LiGaSeS (space group I212121, no. 24), +1.5% biaxial strain in the (001) plane / optB88-vdW / volume: 22 Å³/atom
HP-LaPdSn / DFT (PBEsol) / energy of formation: -1.0 eV/atom
WV2TaC4 (space group R3m, no. 160) / SOGGA11 / calculated band gap: 0.0 eV
Ga2AlNP2 (space group Imm2), at 4 GPa / DFT (r2SCAN) / volume: 16 Å³/atom
CaSnO3 (calcium tin oxide) (space group C2/m, no. 12) / hybrid DFT (HSE06) / calculated band gap: 4.0 eV; vs experiment: CaSnO3 (Pnma): band gap = 4.6 eV (powder, diffuse reflectance)
Cs3TlF4 (space group R3m, no. 160), -2% biaxial strain in the (0001) plane / PET-MAD-S 1.6 (machine-learned potential) (remark: without LO-TO splitting) / top optical phonon: 226 cm-1
rock-salt barium telluride (space group Fm-3m, no. 225), +3% biaxial strain in the (110) plane / PET-OMat-S (machine-learned potential) / volume: 46 Å³/atom; vs experiment: unstrained BaTe (Fm-3m): volume = 42.62 Å³/atom (diffraction)
Ba4Zr3PbO12 (space group Im-3m, no. 229), +1.6% uniaxial strain along [111], other dimensions held / hybrid DFT (HSE06) / calculated smallest direct gap: 3.838 eV / energy relative to the unstrained cell: 3.151 meV/atom / uniaxial stress, positive in tension: 4.177 GPa
HgBe3S2Se2 (space group Pmm2, no. 25), -0.8% biaxial strain in the (001) plane / DFT (PBEsol) / volume: 18 Å³/atom
ZnCd2O3 (space group Cc, no. 9) / DFT (r2SCAN) / mean distance from the Zn site to its 4 nearest neighbours: 1.975 Å
Ag2GaBS4 (space group I-4) / r2SCAN+D3(BJ) / volume: 18 Å³/atom
gamma-GaSe (space group R3m), +0.8% uniaxial strain along [11-20] / r2SCAN+D3(BJ) / volume: 25 Å³/atom; vs experiment: unstrained GaSe (P63/mmc): volume = 24.24 Å³/atom (diffraction)
PtIn4 (space group Pm-3m) / hybrid DFT (HSE06) / calculated band gap: 0.0 eV
Mg2ZrN2 (space group P-3m1), -1% uniaxial strain along [0001] / PET-OMat-S (machine-learned potential) / volume: 14 Å³/atom
A15 V3Sn, +1% biaxial strain in the (001) plane, other dimensions held / DFT (r2SCAN) / density of states within about 0.2 eV of the Fermi level: 1.409 states/eV per atom / energy relative to the unstrained cell: 3.729 meV/atom / mean in-plane stress, positive in tension: 3.809 GPa
Ag2TeI4 (space group I4/m, no. 87), -1.6% biaxial strain in the (100) plane / SOGGA11-X / calculated band gap: 4.0 eV